| Crystal | Symmetry | Case | Functional | Remark | Result | measured |
|---|---|---|---|---|---|---|
| antiperovskite PbCa3O | - | +1% uniaxial deformation along [110] | MACE-MPA-0 (machine-learned potential) | - | ΔE vs. the undeformed cell 0.721 meV atom⁻¹; uniaxial stress (+ tensile, − compressive) 0.967 GPa | - |
| ZrPtSi2 | Pmma | - | DFT-PBE | - | density of states N(E) averaged over approximately E_F ± 0.4 eV 0.511 states/eV per atom | - |
| PbCaF4 | No. 123 | - | WC | doubtful | conduction-band effective mass 0.51 m0 | - |
| PbLaLiP2 | No. 47 | - | PET-OMat-S (machine-learned potential) | - | formation energy from the elements -0.72 eV/atom | - |
| SnS2 | - | sheet | DFT-PBE | - | ionization energy 6.83 eV | - |
| PbVO3 | P4mm | spins alternating (001) planes | DFT-PBEsol | - | volume 13.3 Å³/atom | PbVO3 (P4mm): volume 13.49 Å³/atom (293 K, diffraction) |
| MoW3S4Se4 | No. 8 | ε_biax = +1.6% in the (100) plane, all other strains zero | PBE+D3(BJ) | - | hole effective mass (harmonic mean over directions) 0.729 m0; ΔE vs. the undeformed cell 7.329 meV atom⁻¹; avg. in-plane stress (+ = tension) 3.950 GPa | - |
| AlGa3Sb2As2 | No. 25 | ε_biax = +3% in the (100) plane, all other strains zero | DFT-PBEsol | - | theoretical energy gap 0.00 eV | - |
| defect chalcopyrite In2ZnSe4 | - | - | DFT-r2SCAN | - | formation energy from the elements -0.75 eV/atom | - |
| WP | No. 109 | fixed TaP cell | DFT (LDA) | - | compression modulus 188 GPa | - |
| Ga2In4As3Sb3 | No. 5 | -1.2% uniaxial deformation along [001] | DFT-r2SCAN | doubtful: the gap is so narrow that the bands may be crossed or inverted | theoretical direct band gap 0.069 eV | - |
| MgGa2GeN4 | Pmm2 | +1% biaxial strain in the (001) plane | DFT-PBEsol | - | ΔE vs. the undeformed cell 1.477 meV atom⁻¹; avg. in-plane stress (+ = tension) 2.092 GPa | - |
| CsAuBr2Cl | Cm | +2.25% shear strain between [100] and [010] | MACE-MPA-0 (machine-learned potential) | - | ΔE vs. the undeformed cell 0.084 meV atom⁻¹; shear stress τ 0.044 GPa | - |
| AlAgPtCo | No. 216 | - | AM05 | doubtful | density of states N(E) averaged over approximately E_F ± 0.2 eV 0.660 states/eV per atom; maximum site-projected spin moment 0.278 μ_B | - |
| GaInAg4La2 | No. 166 | - | DFT-PBE | - | formation energy from the elements -0.33 eV/atom | - |
| Co3Fe3B4O12 | No. 146 | - | PBE+U | - | net spin moment 0.14 μB/atom | - |
| Pt3Ru5 | No. 25 | -2% uniaxial deformation along [100] | DFT-PBE | - | volume 14.3 Å³/atom | - |
| In3P2As | No. 156 | -1.5% biaxial strain parallel to (0001) | HSE06@PBE | - | theoretical energy gap 1.09 eV | - |
| Cu | No. 139 | - | RPBE | - | density of states N(E) averaged over approximately E_F ± 0.2 eV 0.300 states/eV per atom; Fermi-surface average of v_F 10.88 10⁵ m/s | - |
| Co5Rh2Ru2Ta3 | No. 25 | - | DFT-PBE | - | formation energy from the elements -0.29 eV/atom | - |
| SnNiCuAg | No. 216 | - | DFT-PBE | - | density of states N(E) averaged over approximately E_F ± 0.2 eV 0.416 states/eV per atom; Fermi-surface average of v_F 8.015 10⁵ m/s | - |
| CuAu-ordered GaInP2 | No. 115 | - | DFT-PBEsol | - | hole effective mass (harmonic mean over directions) 0.161 m0; polycrystalline shear modulus in the Voigt-Reuss-Hill approximation 40.49 GPa; E_VRH 102.9 GPa; C11 136.0 GPa; C12 30.10 GPa | - |
| cubic Laves phase PbAu2 | - | - | DFT (LDA) | - | lowest optical phonon frequency at Γ (imaginary shown as negative) -30.34 cm⁻¹ | - |
| wurtzite GaN | P63mc | - | DFT-r2SCAN | - | lowest optical phonon frequency at Γ (imaginary shown as negative) 142.6 cm⁻¹ | - |